Relaxed structures from a DFT study of Mn on Hf's site in HfZrO4 (Cmmm)

They can include metastable forms and reference structures, such as a clean host or a free molecule. Learned potentials proposed many of the starting structures, and made any amorphous part.

A periodic cell (Hf11MnO48Zr12, charge -1, net moment 4 μB), relaxed in DD-RSH-CAM with forces of up to 0.17 eV/Å left:
72
Lattice="6.855 -6.8707 0 -6.855 -6.8707 0 0 0 -9.7154" pbc="T T T"
O 0.001 -12.444 -8.166
O 0.001 -1.288 -8.184
Zr 0.001 -10.353 -8.11
O -3.418 -8.986 -8.093
O 3.42 -8.986 -8.093
O 0 -8.21 -8.093
Zr -3.454 -6.872 -8.117
Zr 3.456 -6.872 -8.12
O 0 -5.531 -8.094
O -3.419 -4.757 -8.092
O 3.421 -4.757 -8.092
Zr 0.001 -3.389 -8.114
O -1.326 -10.332 -6.481
O 1.328 -10.331 -6.481
Hf -6.854 -6.869 -6.531
O -4.758 -6.873 -6.478
O -2.092 -6.872 -6.465
Hf 0.001 -6.872 -6.483
O 2.095 -6.872 -6.467
O 4.759 -6.874 -6.478
Hf -3.427 -3.436 -6.481
O -1.326 -3.407 -6.485
O 1.327 -3.407 -6.485
Hf 3.428 -3.435 -6.481
O 0 -12.421 -4.859
Zr 0.001 -10.332 -4.857
O -3.418 -8.984 -4.857
O 3.419 -8.984 -4.857
O 0.001 -8.212 -4.858
Zr -3.413 -6.872 -4.858
Zr 3.415 -6.872 -4.858
O 0.001 -5.532 -4.858
O -3.417 -4.76 -4.859
O 3.419 -4.76 -4.859
Zr 0.001 -3.413 -4.86
O 0 -1.323 -4.857
O -2.092 -6.872 -3.251
O -1.326 -10.337 -3.231
O 1.327 -10.338 -3.231
O -4.758 -6.87 -3.239
Hf 0.001 -6.872 -3.233
O 2.095 -6.872 -3.25
O 4.759 -6.87 -3.237
Hf -3.426 -3.438 -3.235
O -1.326 -3.413 -3.235
O 1.328 -3.412 -3.235
Hf 3.428 -3.437 -3.236
Hf 0.001 -0.004 -3.185
Zr 0.001 -10.355 -1.602
O -3.419 -8.987 -1.624
O 3.42 -8.987 -1.624
O 0.001 -8.213 -1.622
Zr -3.454 -6.873 -1.599
Zr 3.455 -6.872 -1.596
O 0.001 -5.534 -1.623
O -3.419 -4.758 -1.623
O 3.42 -4.757 -1.623
Zr 0.001 -3.391 -1.605
O 0.001 -1.3 -1.55
O 0.001 -12.456 -1.532
O -1.335 -10.3 0
O 1.336 -10.3 0.001
O -4.686 -6.872 0
O -2.085 -6.872 0
Hf 0 -6.872 0
O 2.084 -6.872 0
O 4.689 -6.872 -0.001
Hf -3.427 -3.436 -0.001
O -1.335 -3.444 -0.001
O 1.337 -3.445 -0.001
Hf 3.428 -3.437 0
Mn 0.001 -0.002 0

A periodic cell (Hf11MnO48Zr12, charge -2, net moment 5 μB), relaxed in DD-RSH-CAM with forces of up to 0.12 eV/Å left:
72
Lattice="6.855 -6.8707 0 -6.855 -6.8707 0 0 0 -9.7154" pbc="T T T"
Zr 0.001 -10.353 -8.097
O -3.432 -8.987 -8.094
O 3.434 -8.987 -8.094
O 0.001 -8.195 -8.094
Zr -3.461 -6.872 -8.122
Zr 3.463 -6.872 -8.121
O 0.001 -5.549 -8.094
O -3.432 -4.757 -8.094
O 3.434 -4.757 -8.094
Zr 0 -3.391 -8.096
O 0.001 -12.349 -7.98
O 0.001 -1.395 -7.98
O -1.339 -10.274 -6.465
O 1.341 -10.273 -6.465
O -4.741 -6.872 -6.47
O -2.096 -6.872 -6.472
Hf 0.001 -6.872 -6.488
O 2.097 -6.872 -6.472
O 4.743 -6.872 -6.47
O -1.339 -3.47 -6.465
O 1.341 -3.47 -6.465
Hf -3.427 -3.437 -6.478
Hf 3.428 -3.437 -6.478
Hf 0.001 -0.001 -6.51
O 0.001 -12.398 -4.858
Zr 0.001 -10.319 -4.857
O -3.44 -8.983 -4.858
O 3.442 -8.983 -4.858
O 0.001 -8.198 -4.858
Zr -3.408 -6.872 -4.857
Zr 3.41 -6.872 -4.858
O 0.001 -5.546 -4.858
O -3.44 -4.761 -4.858
O 3.442 -4.761 -4.858
Zr 0 -3.425 -4.858
O 0.001 -1.347 -4.858
O -1.34 -10.273 -3.251
O 1.341 -10.273 -3.25
O -1.34 -3.471 -3.251
O 1.341 -3.47 -3.251
O -4.741 -6.872 -3.246
O -2.095 -6.872 -3.244
Hf 0.001 -6.872 -3.228
O 2.097 -6.872 -3.244
O 4.743 -6.872 -3.246
Hf -3.427 -3.437 -3.238
Hf 3.429 -3.437 -3.237
Hf 0.001 -0.001 -3.206
O 0.001 -12.349 -1.736
O 0.001 -1.395 -1.736
Zr 0.001 -10.354 -1.62
O -3.433 -8.986 -1.622
O 3.434 -8.987 -1.622
O 0.001 -8.195 -1.622
Zr -3.461 -6.872 -1.595
Zr 3.463 -6.872 -1.595
O 0.001 -5.549 -1.622
O -3.432 -4.758 -1.622
O 3.434 -4.758 -1.622
Zr 0.001 -3.391 -1.62
O -1.336 -10.302 0
O 1.337 -10.302 0
O -4.689 -6.872 0
O -2.087 -6.872 -0.001
Hf 0.001 -6.872 -0.001
O 2.088 -6.872 0
O 4.691 -6.872 0
Hf -3.427 -3.437 -0.001
O -1.335 -3.442 0
O 1.337 -3.442 0
Hf 3.428 -3.437 -0.001
Mn 0.001 -0.001 -0.001

A periodic cell (Hf11MnO48Zr12, charge -3), relaxed in DD-RSH-CAM with forces of up to 0.20 eV/Å left:
72
Lattice="6.855 -6.8707 0 -6.855 -6.8707 0 0 0 -9.7154" pbc="T T T"
Hf -3.427 -10.302 -9.706
O -1.341 -10.268 -9.707
O 1.343 -10.267 -9.703
Hf 3.428 -10.301 -9.706
O -4.691 -6.866 -9.693
O -2.089 -6.866 -9.709
Hf 0 -6.866 -9.702
O 2.088 -6.866 -9.705
O 4.684 -6.866 -9.707
O -1.341 -3.463 -9.707
O 1.343 -3.465 -9.703
Zr -0.001 -10.364 -8.092
O -3.435 -8.984 -8.083
O 3.44 -8.983 -8.083
O -0.002 -8.186 -8.082
Zr -3.474 -6.866 -8.118
Zr 3.493 -6.866 -8.123
O -0.002 -5.546 -8.083
O -3.435 -4.748 -8.082
O 3.44 -4.749 -8.083
Zr -0.001 -3.368 -8.092
O 0.002 -12.32 -7.959
O 0.002 -1.412 -7.96
Hf -3.428 -10.301 -6.467
O -1.343 -10.259 -6.454
O 1.345 -10.256 -6.455
Hf 3.427 -10.301 -6.467
Hf -6.848 -6.866 -6.542
O -4.743 -6.866 -6.46
O -2.095 -6.866 -6.455
Hf 0.006 -6.866 -6.476
O 2.1 -6.866 -6.457
O 4.747 -6.866 -6.462
O -1.343 -3.472 -6.454
O 1.344 -3.476 -6.455
O 0 -12.395 -4.851
Zr 3.411 -6.866 -4.851
O 0 -1.337 -4.851
Zr 0 -10.34 -4.849
O -3.45 -8.976 -4.849
O 3.453 -8.975 -4.848
O -0.001 -8.193 -4.85
Zr -3.405 -6.866 -4.85
O 0 -5.539 -4.85
O -3.45 -4.756 -4.849
O 3.453 -4.756 -4.849
Zr 0 -3.391 -4.849
Hf -3.426 -10.301 -3.231
O 1.346 -10.25 -3.247
Hf 3.429 -10.301 -3.231
O -1.343 -10.25 -3.244
O -4.747 -6.866 -3.242
O -2.099 -6.866 -3.235
Hf -0.003 -6.866 -3.227
O 2.098 -6.866 -3.241
O 4.745 -6.866 -3.238
O -1.343 -3.482 -3.244
O 1.346 -3.482 -3.247
Hf 6.851 -6.866 -3.136
O 0.005 -12.296 -1.749
O 0.005 -1.435 -1.749
Zr 0.003 -10.337 -1.606
O -3.444 -8.983 -1.613
O 3.439 -8.984 -1.614
O 0.004 -8.182 -1.615
Zr -3.508 -6.866 -1.579
Zr 3.486 -6.866 -1.58
O 0.004 -5.549 -1.615
O -3.444 -4.748 -1.613
O 3.439 -4.748 -1.615
Zr 0.003 -3.395 -1.606
Mn -6.845 -6.866 -0.108

A periodic cell (Hf11MnO48Zr12, charge +3, net moment 2 μB), relaxed in DD-RSH-CAM:
72
Lattice="6.855 -6.8707 0 -6.855 -6.8707 0 0 0 -9.7154" pbc="T T T"
O 0 -12.451 -8.288
O 0 -1.225 -8.264
Zr 0.001 -10.271 -8.123
O -3.457 -8.962 -8.111
O 3.459 -8.962 -8.111
O 0.001 -8.18 -8.115
O 0.001 -5.536 -8.072
O -3.454 -4.796 -8.106
O 3.456 -4.796 -8.106
Zr 0.001 -3.406 -8.11
Zr -3.311 -6.881 -8.011
Zr 3.313 -6.881 -8.013
Hf 0 -13.599 -6.634
O -1.323 -10.349 -6.496
O 1.325 -10.35 -6.496
O -4.784 -6.89 -6.49
Hf 0.001 -6.92 -6.478
O 4.784 -6.89 -6.489
Hf -3.427 -3.437 -6.473
O -1.319 -3.406 -6.471
O 1.32 -3.406 -6.471
Hf 3.429 -3.437 -6.473
O -2.101 -6.886 -6.447
O 2.103 -6.886 -6.447
O 0.001 -12.454 -4.858
Zr 0.001 -10.336 -4.858
O -3.418 -8.979 -4.858
O 3.419 -8.979 -4.858
O 0.001 -8.226 -4.858
Zr -3.512 -6.874 -4.859
Zr 3.513 -6.874 -4.857
O 0.001 -5.6 -4.858
O -3.415 -4.773 -4.858
O 3.417 -4.773 -4.858
Zr 0.001 -3.601 -4.858
O 0.001 -1.33 -4.857
O -2.102 -6.886 -3.269
O 2.102 -6.886 -3.269
O -1.323 -10.35 -3.22
O 1.325 -10.35 -3.22
O -4.782 -6.889 -3.227
Hf 0.001 -6.92 -3.238
O 4.785 -6.889 -3.227
Hf -3.427 -3.437 -3.243
O -1.319 -3.406 -3.245
O 1.321 -3.406 -3.245
Hf 3.429 -3.438 -3.243
Hf 0.001 -13.598 -3.082
Zr -3.312 -6.881 -1.703
Zr 3.313 -6.881 -1.705
Zr 0.001 -10.271 -1.593
O -3.457 -8.962 -1.605
O 3.459 -8.962 -1.605
O 0.001 -8.18 -1.601
O 0.001 -5.536 -1.644
O -3.454 -4.796 -1.61
O 3.456 -4.797 -1.61
Zr 0.001 -3.406 -1.606
O 0.002 -1.225 -1.452
O 0.001 -12.451 -1.427
O -1.335 -10.27 0
O 1.337 -10.27 0
O -4.946 -6.874 0
O -2.134 -6.863 0
O 2.136 -6.863 -0.001
O 4.949 -6.874 -0.001
Hf 0.001 -6.807 0
O -1.326 -3.458 -0.001
O 1.328 -3.458 0
Hf -3.423 -3.447 0
Hf 3.425 -3.447 0
Mn 0.001 -0.006 -0.001

A periodic cell (Hf11MnO48Zr12, charge -3, net moment 4 μB), relaxed in DD-RSH-CAM with forces of up to 0.11 eV/Å left:
72
Lattice="6.855 -6.8707 0 -6.855 -6.8707 0 0 0 -9.7154" pbc="T T T"
O 1.329 -10.299 -9.713
O 2.08 -6.874 -9.714
O 1.329 -3.438 -9.712
Zr -0.004 -10.35 -8.095
O -3.431 -8.992 -8.094
O 3.443 -8.992 -8.095
O -0.002 -8.195 -8.094
Zr -3.453 -6.872 -8.118
Zr 3.459 -6.872 -8.121
O 0 -5.549 -8.093
O -3.438 -4.753 -8.095
O 3.438 -4.751 -8.093
Zr -0.004 -3.393 -8.094
O 0.003 -12.345 -7.974
O -0.01 -1.396 -7.977
O -1.333 -10.274 -6.464
O 1.334 -10.27 -6.464
O -4.749 -6.875 -6.473
O -2.088 -6.869 -6.471
Hf 0.002 -6.871 -6.487
O 2.089 -6.876 -6.469
O 4.751 -6.869 -6.467
O -1.333 -3.474 -6.462
O 1.334 -3.467 -6.468
Hf -3.428 -3.436 -6.48
Hf 3.427 -3.437 -6.476
Hf 0.001 -0.002 -6.505
O 0 -12.394 -4.858
Zr 0.001 -10.316 -4.858
O -3.434 -8.986 -4.857
O 3.441 -8.988 -4.858
O -0.005 -8.198 -4.857
Zr -3.412 -6.871 -4.857
Zr 3.413 -6.873 -4.859
O 0.007 -5.546 -4.859
O -3.44 -4.757 -4.858
O 3.435 -4.758 -4.859
Zr 0.001 -3.429 -4.857
O 0.002 -1.35 -4.858
O 1.335 -10.27 -3.254
O -1.333 -3.474 -3.252
O 1.335 -3.47 -3.252
O -1.332 -10.277 -3.248
O -4.749 -6.875 -3.249
O -2.087 -6.868 -3.248
Hf 0 -6.873 -3.229
O 2.09 -6.875 -3.244
O 4.751 -6.869 -3.243
Hf -3.425 -3.437 -3.236
Hf 3.43 -3.437 -3.24
Hf 0.001 -0.001 -3.211
O 0.011 -12.348 -1.739
O -0.002 -1.399 -1.742
Zr 0.005 -10.351 -1.622
O -3.436 -8.993 -1.623
O 3.44 -8.991 -1.621
O 0.001 -8.195 -1.623
Zr -3.457 -6.872 -1.596
Zr 3.455 -6.872 -1.598
O 0.004 -5.549 -1.622
O -3.441 -4.752 -1.621
O 3.433 -4.752 -1.622
Zr 0.005 -3.395 -1.621
O -1.327 -10.306 -0.004
O -4.687 -6.876 0
O -2.078 -6.87 -0.002
Hf 0.001 -6.872 0
O 4.689 -6.868 0
Hf -3.427 -3.437 0
O -1.327 -3.445 -0.004
Hf 3.428 -3.437 -0.001
Mn 0.001 -0.001 0

A periodic cell (Hf11MnO48Zr12, charge +1, net moment 2 μB), relaxed in DD-RSH-CAM with forces of up to 0.12 eV/Å left:
72
Lattice="6.855 -6.8707 0 -6.855 -6.8707 0 0 0 -9.7154" pbc="T T T"
O -2.137 -6.858 -9.712
O 2.139 -6.858 -9.713
Hf 0.001 -6.805 -9.693
O -1.329 -3.462 -9.711
O 1.331 -3.463 -9.711
Mn 0 -0.07 -9.646
O 0.001 -12.498 -8.227
O 0.001 -1.277 -8.227
Zr 0.001 -10.338 -8.125
O -3.435 -8.979 -8.101
O 3.437 -8.979 -8.101
O 0.001 -8.211 -8.123
Zr -3.48 -6.871 -8.099
Zr 3.482 -6.871 -8.099
O 0.001 -5.54 -8.075
O -3.449 -4.765 -8.096
O 3.45 -4.766 -8.096
Zr 0.001 -3.435 -8.109
Hf 0.001 -13.714 -6.533
O -1.315 -10.352 -6.49
O 1.317 -10.352 -6.49
Hf -3.426 -10.304 -6.481
Hf 3.428 -10.304 -6.481
O -4.772 -6.872 -6.468
O -2.112 -6.884 -6.492
Hf 0.001 -6.923 -6.486
O 2.114 -6.884 -6.492
O 4.773 -6.872 -6.468
O -1.324 -3.406 -6.489
O 1.326 -3.406 -6.489
Zr 0.001 -10.344 -4.856
O -3.406 -8.979 -4.854
O 3.408 -8.979 -4.854
Zr -3.404 -6.87 -4.859
Zr 3.406 -6.869 -4.859
O 0.001 -5.55 -4.879
O -3.413 -4.762 -4.858
O 3.414 -4.762 -4.858
Zr 0.001 -3.463 -4.871
O 0.001 -1.342 -4.893
O 0.001 -12.456 -4.846
O 0 -8.212 -4.842
Hf 0.001 -6.823 -3.255
Hf 0.001 -0.142 -3.296
O -1.318 -10.34 -3.214
O 1.319 -10.339 -3.214
O -4.79 -6.862 -3.228
O -2.11 -6.863 -3.221
O 2.111 -6.862 -3.221
O 4.792 -6.862 -3.228
Hf -3.422 -3.439 -3.235
O -1.318 -3.388 -3.235
O 1.32 -3.387 -3.235
Hf 3.424 -3.439 -3.235
Zr 0.001 -10.13 -1.613
O -3.43 -8.981 -1.618
O 3.432 -8.981 -1.618
O 0.001 -8.143 -1.612
Zr -3.468 -6.878 -1.61
Zr 3.47 -6.878 -1.61
O 0.001 -5.516 -1.621
O -3.44 -4.77 -1.62
O 3.442 -4.77 -1.62
Zr 0.001 -3.399 -1.597
O 0.001 -1.261 -1.483
O 0.001 -12.474 -1.424
O -1.325 -10.294 -0.022
O 1.327 -10.295 -0.022
O -4.9 -6.869 -0.008
O 4.902 -6.869 -0.008
Hf -3.421 -3.443 0
Hf 3.423 -3.443 0

A periodic cell (Hf11MnO48Zr12, charge +3, net moment 2 μB), relaxed in HSE06 with forces of up to 0.26 eV/Å left:
72
Lattice="6.855 -6.8707 0 -6.855 -6.8707 0 0 0 -9.7154" pbc="T T T"
O 0.001 -12.448 -8.287
O 0 -1.231 -8.264
Zr 0.001 -10.27 -8.127
O -3.462 -8.963 -8.113
O 3.464 -8.963 -8.113
O 0.001 -8.182 -8.117
O 0 -5.53 -8.07
O -3.458 -4.797 -8.106
O 3.46 -4.797 -8.106
Zr 0.001 -3.401 -8.106
Zr -3.322 -6.881 -8.027
Zr 3.323 -6.882 -8.025
Hf 0.001 -13.604 -6.63
O -1.326 -10.352 -6.498
O 1.327 -10.353 -6.498
O -4.786 -6.895 -6.49
O -2.101 -6.885 -6.452
Hf 0.001 -6.922 -6.478
O 2.101 -6.885 -6.452
O 4.79 -6.895 -6.491
Hf -3.431 -3.438 -6.474
O -1.327 -3.399 -6.471
O 1.328 -3.399 -6.471
Hf 3.432 -3.439 -6.474
O 0.001 -12.45 -4.858
Zr 0.001 -10.335 -4.858
O -3.411 -8.98 -4.858
O 3.413 -8.98 -4.858
O 0.001 -8.228 -4.858
Zr -3.514 -6.876 -4.856
Zr 3.515 -6.876 -4.86
O 0.001 -5.591 -4.858
O -3.413 -4.775 -4.858
O 3.415 -4.775 -4.858
Zr 0.001 -3.584 -4.858
O 0.001 -1.329 -4.857
O -2.1 -6.885 -3.264
O 2.103 -6.885 -3.264
O -1.325 -10.353 -3.218
O 1.327 -10.353 -3.218
Hf -3.423 -10.309 -3.242
O -4.789 -6.895 -3.225
Hf 0.001 -6.921 -3.237
O 4.788 -6.895 -3.225
Hf -3.43 -3.439 -3.242
O -1.326 -3.399 -3.245
O 1.329 -3.399 -3.245
Hf 0 -13.603 -3.087
Zr -3.322 -6.882 -1.692
Zr 3.323 -6.881 -1.69
Zr 0.001 -10.27 -1.589
O -3.463 -8.963 -1.603
O 3.464 -8.963 -1.603
O 0.001 -8.182 -1.599
O 0.002 -5.53 -1.647
O -3.458 -4.797 -1.61
O 3.46 -4.797 -1.61
Zr 0.001 -3.401 -1.61
O 0.001 -1.231 -1.452
O 0.001 -12.448 -1.428
O -1.342 -10.267 0
O 1.344 -10.267 0
O -4.954 -6.875 -0.001
O -2.124 -6.863 -0.001
O 2.126 -6.863 0
O 4.956 -6.875 0
Hf 0.001 -6.801 0
Hf -3.424 -3.45 0
O -1.329 -3.46 -0.001
O 1.331 -3.461 0
Hf 3.426 -3.45 0
Mn 0.001 -0.01 -0.001

A periodic cell (Hf11MnO48Zr12, charge +1, net moment 2 μB), relaxed in HSE06:
72
Lattice="6.855 -6.8707 0 -6.855 -6.8707 0 0 0 -9.7154" pbc="T T T"
O 0.034 -12.479 -8.242
O 0.034 -1.265 -8.242
Zr 0.017 -10.333 -8.114
O -3.434 -8.979 -8.092
O 3.462 -8.954 -8.117
O 0.001 -8.205 -8.097
Zr -3.479 -6.872 -8.089
O 0.001 -5.539 -8.097
O -3.434 -4.765 -8.092
O 3.462 -4.79 -8.117
Zr 0.017 -3.41 -8.114
Zr 3.313 -6.872 -8.026
O -1.317 -10.357 -6.494
Hf -3.411 -10.31 -6.477
O 1.345 -10.332 -6.485
O -4.788 -6.872 -6.47
O -2.131 -6.872 -6.493
Hf -0.054 -6.872 -6.474
O 2.078 -6.872 -6.454
O 4.75 -6.872 -6.501
Hf 6.839 -6.872 -6.53
Hf -3.411 -3.434 -6.477
O -1.317 -3.388 -6.494
O 1.345 -3.412 -6.485
O -0.017 -12.431 -4.858
Zr 0.012 -10.33 -4.858
O -3.397 -8.984 -4.858
O 3.424 -8.971 -4.858
O -0.033 -8.207 -4.858
Zr -3.454 -6.872 -4.858
Zr 3.482 -6.872 -4.858
O -0.033 -5.537 -4.858
O -3.397 -4.76 -4.858
O 3.424 -4.773 -4.858
Zr 0.011 -3.415 -4.858
O -0.017 -1.313 -4.858
O 2.078 -6.872 -3.262
O -1.317 -10.356 -3.223
Hf -3.411 -10.31 -3.239
O 1.345 -10.332 -3.231
O -4.788 -6.872 -3.247
O -2.131 -6.872 -3.223
Hf -0.053 -6.872 -3.242
O 4.75 -6.872 -3.216
Hf 6.84 -6.872 -3.186
Hf -3.411 -3.434 -3.239
O -1.317 -3.388 -3.223
O 1.345 -3.413 -3.231
Zr 3.313 -6.872 -1.69
Zr 0.017 -10.334 -1.603
O -3.434 -8.979 -1.624
O 3.463 -8.954 -1.599
O 0.001 -8.205 -1.619
Zr -3.479 -6.872 -1.627
O 0.001 -5.539 -1.619
O -3.434 -4.765 -1.624
O 3.463 -4.79 -1.599
Zr 0.017 -3.41 -1.603
O 0.035 -12.479 -1.474
O 0.035 -1.266 -1.475
Hf -3.415 -10.294 0
O -1.324 -10.291 0
O 1.352 -10.278 0
Mn -6.732 -6.872 -0.001
O -4.877 -6.872 0
O -2.15 -6.872 0
Hf -0.044 -6.872 0
O 2.11 -6.872 0
O 4.959 -6.872 -0.001
Hf -3.415 -3.45 0
O -1.324 -3.453 0
O 1.352 -3.466 0

A periodic cell (Hf11MnO48Zr12, charge +3, net moment 2 μB), relaxed in DD-RSH-CAM with forces of up to 0.20 eV/Å left:
72
Lattice="6.855 -6.8707 0 -6.855 -6.8707 0 0 0 -9.7154" pbc="T T T"
O 4.979 -6.854 -9.709
Hf -0.013 -6.823 -9.702
Mn -0.015 -0.085 -9.659
O -0.019 -12.489 -8.292
O -0.003 -1.267 -8.252
Zr -0.007 -10.146 -8.115
O -3.445 -8.969 -8.11
O 3.432 -8.97 -8.111
O -0.005 -8.152 -8.106
Zr -3.468 -6.87 -8.096
Zr 3.44 -6.869 -8.09
O -0.006 -5.524 -8.102
O -3.443 -4.767 -8.106
O 3.435 -4.766 -8.106
Zr -0.005 -3.441 -8.133
O -1.32 -10.327 -6.512
O 1.309 -10.332 -6.514
Hf 3.426 -10.304 -6.489
O -4.806 -6.859 -6.498
O -2.123 -6.861 -6.492
O 2.111 -6.859 -6.493
O 4.791 -6.866 -6.494
Hf -0.012 -6.832 -6.476
O -1.317 -3.383 -6.495
O 1.307 -3.386 -6.495
Hf 3.42 -3.431 -6.489
Hf -0.007 -0.146 -6.487
O -0.008 -12.455 -4.926
Zr -0.004 -10.314 -4.883
O -3.426 -8.968 -4.863
O 3.409 -8.968 -4.864
O -0.004 -8.206 -4.887
Zr -3.426 -6.864 -4.868
Zr 3.415 -6.865 -4.871
O -3.423 -4.763 -4.861
O 3.412 -4.763 -4.863
Zr -0.004 -3.475 -4.866
O -0.006 -1.327 -4.856
O -0.007 -5.552 -4.85
Hf -0.009 -13.696 -3.393
Hf -0.019 -6.918 -3.277
O -1.313 -10.357 -3.228
O 1.304 -10.356 -3.228
Hf -3.43 -10.297 -3.244
Hf 3.423 -10.299 -3.243
O -4.826 -6.862 -3.205
O -2.122 -6.878 -3.236
O 2.107 -6.877 -3.232
O 4.809 -6.864 -3.206
O -1.32 -3.4 -3.227
O 1.31 -3.403 -3.228
Zr -0.005 -10.159 -1.613
O -3.441 -8.967 -1.622
O 3.432 -8.965 -1.618
O -0.005 -8.173 -1.609
Zr -3.452 -6.866 -1.624
Zr 3.411 -6.864 -1.641
O -0.006 -5.59 -1.647
O -3.445 -4.768 -1.628
O 3.436 -4.768 -1.625
Zr -0.005 -3.609 -1.63
O -0.008 -12.514 -1.426
O -0.009 -1.289 -1.414
O -1.324 -10.288 -0.008
O 1.312 -10.292 -0.007
Hf 3.423 -10.309 -0.008
O -4.963 -6.858 -0.013
O -2.138 -6.858 -0.002
O 2.132 -6.857 -0.003
O -1.327 -3.462 -0.032
O 1.316 -3.462 -0.032
Hf 3.42 -3.436 -0.008

A periodic cell (Hf11MnO48Zr12, charge +1, net moment 4 μB), relaxed in DD-RSH-CAM with forces of up to 0.13 eV/Å left:
72
Lattice="6.855 -6.8707 0 -6.855 -6.8707 0 0 0 -9.7154" pbc="T T T"
O 0.038 -12.485 -8.249
O 0.038 -1.26 -8.249
Zr 0.015 -10.334 -8.116
O -3.433 -8.982 -8.093
O 3.456 -8.956 -8.115
O 0 -8.203 -8.097
Zr -3.474 -6.872 -8.087
O 0 -5.542 -8.097
O -3.433 -4.762 -8.093
O 3.456 -4.788 -8.115
Zr 0.015 -3.41 -8.116
Zr 3.314 -6.872 -8.021
O -1.313 -10.356 -6.494
Hf -3.413 -10.308 -6.478
O 1.338 -10.332 -6.487
O -4.784 -6.872 -6.473
O -2.135 -6.872 -6.487
Hf -0.055 -6.872 -6.475
O 2.083 -6.872 -6.455
O 4.746 -6.872 -6.5
Hf 6.844 -6.872 -6.531
Hf -3.413 -3.436 -6.478
O -1.313 -3.388 -6.494
O 1.338 -3.412 -6.486
O -0.014 -12.435 -4.858
Zr 0.009 -10.33 -4.858
O -3.403 -8.987 -4.858
O 3.424 -8.973 -4.858
O -0.029 -8.203 -4.858
Zr -3.458 -6.872 -4.858
Zr 3.479 -6.872 -4.858
O -0.029 -5.541 -4.858
O -3.403 -4.757 -4.858
O 3.424 -4.771 -4.858
Zr 0.009 -3.414 -4.858
O -0.014 -1.309 -4.858
O 2.083 -6.872 -3.261
O -1.313 -10.356 -3.222
Hf -3.413 -10.307 -3.238
O 1.338 -10.333 -3.23
O -4.784 -6.872 -3.243
O -2.135 -6.872 -3.229
Hf -0.055 -6.872 -3.241
O 4.747 -6.872 -3.216
Hf 6.844 -6.872 -3.185
Hf -3.413 -3.437 -3.238
O -1.313 -3.388 -3.222
O 1.338 -3.412 -3.23
Zr 3.314 -6.872 -1.695
Zr 0.015 -10.334 -1.6
O -3.433 -8.982 -1.623
O 3.457 -8.956 -1.601
O 0 -8.203 -1.619
Zr -3.474 -6.872 -1.629
O 0 -5.542 -1.619
O -3.433 -4.762 -1.623
O 3.457 -4.789 -1.601
Zr 0.015 -3.41 -1.6
O 0.038 -12.484 -1.467
O 0.038 -1.26 -1.468
Hf -3.419 -10.294 0
O -1.322 -10.293 0
O 1.346 -10.279 0
Mn -6.71 -6.872 0
O -4.858 -6.872 0
O -2.152 -6.872 0
Hf -0.04 -6.872 -0.001
O 2.117 -6.872 0
O 4.954 -6.872 -0.001
O -1.322 -3.451 0
O 1.346 -3.465 0
Hf -3.419 -3.45 0
